Computed values

Cd₃Zn₃C₂Te₂ (#35) ((001) biaxial strain, ε∥ = +3.6%, ε⊥ = 0) was studied in DFT (PBE), where its nearest-neighbor distance averaged over all atoms equals 2.377 Å, its shortest Te–X distance (X in the first shell) equals 2.918 Å and its longest Te bond length in the first coordination shell equals 2.965 Å.
Within DFT (PBE), HfZr2Ti2N5 (R-3m) (-2.4% biaxial strain in the (0001) plane) is found to have a density of states within about 0.2 eV of the Fermi energy of 0.371 states/eV per atom.
A sheet of Ge2SSe (+0.5% biaxial strain in its plane) was studied in DFT (PBEsol), where its strain energy equals 0.221 meV per atom and its mean in-plane 2D stress (positive = tensile) equals 0.342 N/m.
Hf₂S₃Se (#156) (at 8 GPa) was studied in HSEsol (remark: doubtful: the step to a band edge, which was taken from another method's bands, may not hold here), where its calculated minimum direct band gap equals 1.815 eV.
A nanosheet of MoW₂S₃Se₃ was studied in hybrid DFT (HSE06) (remark: doubtful), where its E_vac − E_CBM equals 4.06 eV.
Li₃ZnSn (#160) (+2.4% [0001] uniaxial strain) was studied in DFT (PBE), where its density of states within about 0.2 eV of the Fermi energy equals 0.216 states/eV per atom, its strain energy equals 2.360 meV per atom and its uniaxial stress (+ tensile, − compressive) equals 1.783 GPa.
La₂ScYO₆ (#14) was studied in MACE-MPA-0 (machine-learned potential), where its volume equals 14.5 Å³ per atom.
CaMoSe2Cl (I-4m2) (on the lattice of CaMoS2Cl) was studied in optB88-vdW, where its density of states within about 0.2 eV of the Fermi energy equals 0.523 states/eV per atom.
KCdSb (#129) (+2% isotropic strain within the (001) plane) was studied in PET-OMat-S (machine-learned potential) (remark: without LO-TO splitting), where its highest optical phonon frequency at Γ equals 129 1/cm.
A nanosheet of CdNi₂Cl₆ (at the lattice parameters of MnNi₂Cl₆) was studied in hybrid DFT (HSE06), where its ionisation energy equals 8.12 eV.
Ni₈SiGe₃ (#187) was studied in DFT (PBE), where its E_form equals -0.33 eV per atom.
fluorite CaF₂ was studied in HSE06@PBE, where its calculated VBM–CBM gap equals 9.49 eV. Experimentally, CaF2 (Fm-3m) has a band gap of 12.0 eV.
Pb₃GeSe₄ (#123) was studied in LAK, where its electron band mass equals 0.22 m_0.
W₄Mn (#166) (at 4.5 GPa) was studied in DFT (PBE), where its density of states within about 0.2 eV of the Fermi energy equals 1.089 states/eV per atom.
Within HSEsol, La₂RuAlO₆ (#123) is found to have a highest spin moment of any atom of 0.759 μ_B.
Within DFT (PBE), stannite-type Cu₂CdSnSe₄ (+1% isotropic strain within the (001) plane) (remark: doubtful) is found to have an average in-plane stress (tensile positive) of 0.516 GPa.
Sr₂ZrHfO₆ (#127) was studied in DFT (PBE) (remark: doubtful: it includes the strain energy of another functional's geometry), where its total-energy difference E − E(ordered I4/m) equals 0.354 meV per atom.
CaTiO3 (R3m) was studied in DFT (r2SCAN), where its volume equals 11.6 Å³ per atom. Measurements on CaTiO3 (Pnma) find a volume of 11.18 Å³/atom (diffraction).
Within MACE-MPA-0 (machine-learned potential), rock salt InP (#225) is found to have a volume of 21.1 Å³ per atom. Experimentally, InP (F-43m) has a volume of 25.41 Å³/atom (diffraction).
Ge₅Si₃ (#156) (+3% isotropic strain within the (0001) plane) was studied in GFN1-xTB (tight binding), where its volume equals 24.5 Å³ per atom.
Zr₄CN₃ (#221) (at 7.5 GPa) was studied in DFT (r2SCAN), where its volume equals 12.0 Å³ per atom.
NaSbF6 (Fm-3m) (+1.6% uniaxial strain along [110]) was studied in PBE0@PBE, where its calculated minimum direct band gap equals 8.215 eV.
Within DFT (PBEsol), GeSiCSn (Pm) (-1% biaxial strain in the (010) plane) is found to have a longest Si bond length in the first coordination shell of 1.882 Å and an ε⊥ (normal to the (010) plane) of 0.595 %.
Within PBE+U, Li₂Mn₂Nb₂O₉ (#15) is found to have a unit-cell edge length a of 9.263 Å, a unit-cell edge length b of 5.045 Å, a length of lattice vector c of 14.26 Å and a conventional unit-cell parameter β of 94.80 deg.